According to r²SCAN, As₂GaIn₅P₄ in No. 156 has a V/N of 25.7 Å³/atom.

According to HSE06, HfTiSi in I4/mmm has a N(E) within ~0.2 eV of EF of 0.713 states/eV per atom.

At the HSE06+D3 level, molybdenum chloride (MoCl₆) in No. 162 (external pressure of 1 GPa) shows a volumetric strain of -9.620 %.

At the MACE-MPA-0 (machine-learned potential) level, OS₅Zn₆ in No. 6 shows a V/N of 18.7 Å³/atom.

According to DD-RSH-CAM, bismuth gallium oxide (BiGaO₃) in No. 161 (fixed BiAlO₃ cell) has a computed band gap Eg of 4.69 eV.

According to PET-MAD-S 1.6 (machine-learned potential), Na2ThSnS4 in P2/m has a lowest optical phonon frequency at Γ (imaginary shown as negative) of 46.01 cm^-1.

At the PBEsol level, aluminum gallium oxide (Al₃GaO₆) in No. 7 (+2% [010] uniaxial strain, lateral dimensions fixed) shows a static dielectric constant ε0 of 13.9.

At the WC level, tetragonal lanthanum vanadate in No. 141 (remark: doubtful: it includes the strain energy of another functional's geometry) shows a formation energy from the elements of -3.08 eV atom⁻¹.

According to SevenNet-l3i5 (machine-learned potential), anti-ThCr2Si2-type BiLa₂O₂ (+0.8% isotropic strain within the (001) plane) (remark: without LO-TO splitting) has a highest Γ-point phonon frequency of 402 cm^-1.

According to PBEsol, AgAuBaO₄Sr in No. 2 has a speed of sound (shear waves, polycrystal) of 2.014 km s⁻¹ and a Debye temperature ΘD from the average sound velocity of 265.1 K.

According to r²SCAN+rVV10, zinc germanium arsenide in No. 160 has a N(E) within ~0.2 eV of EF of 0.125 states/eV per atom and a structural energy difference relative to the I-42d form of 71.78 meV/atom.

According to rev-vdW-DF2, ScHfZnCd in P4mm has a V/N of 19.4 Å³/atom.

According to r²SCAN, the Hf-Zr-Co-Zn compound HfZrCo₂Zn in No. 44 (+1.5% strain applied along the [010] axis) has a V/N of 15.5 Å³/atom.

At the r²SCAN level, the Ba-Cu-Sn compound BaCuSn in No. 44 (fixed BaAgSn cell) shows a mean NN distance of 3.097 Å and an average nearest-neighbor distance at the 3-coordinate Cu site of 2.949 Å.

At the SevenNet-0 (machine-learned potential) level, beryllium cadmium zinc telluride (Be₂CdZnTe₄) in No. 156 shows a lowest optical phonon frequency at Γ (imaginary shown as negative) of 26.83 cm^-1.

According to PBEsol, the Pt-Rh compound PtRh₂ in No. 164 has an e-ph resistivity at 300 K (I ∥ ab) of 6.263 μΩ-cm, a phonon-limited resistivity along the c axis at 300 K of 7.603 μΩ-cm, an e-ph coupling constant of 0.414 and an electronic mean free path at T = 300 K of 6.233 nm.

At the r²SCAN level, cesium gold cadmium telluride (CsAuCdTe₂) in No. 67 (remark: without LO-TO splitting) shows a highest Γ-point phonon frequency of 191 cm^-1.

At the PET-OMat-S (machine-learned potential) level, PtSi2 in Cmce shows a V/N of 15.8 Å³/atom.

According to r²SCAN, Ag₂Ga₂SeTe₃ in No. 5 has a V/N of 29.2 Å³/atom.

At the LDA+U+SOC level, sodium nickel oxide in No. 14 shows a highest spin moment of any atom of 0.990 μ_B and a largest absolute orbital contribution to an atom's magnetic moment of 0.094 μ_B. When NaNiO2 (monoclinic Jahn-Teller distorted layered structure, C2/m) is measured, the ordered moment is 1 μB (powder, for Ni, neutron diffraction).

At the r²SCAN level, CdCu₂SeSnTe₃ in No. 8 (+3% strain applied along the [010] axis) (remark: without LO-TO splitting) shows a highest Γ-point phonon frequency of 202 cm^-1.

According to r²SCAN, Cd₃Mg₃S₄Te₂ in No. 156 (fixed Mg₃Zn₃S₄Te₂ cell) (remark: without LO-TO splitting) has a highest Γ-point phonon frequency of 452 cm^-1.

At the PBEsol level, the Mg-Y-Pt-Al compound MgYPt₂Al₂ in No. 164 shows a V/N of 17.8 Å³/atom.

At the HSE06 level, CoPd3Ni8 in C2/m shows a net magnetic moment μ of 0.89 μB/atom.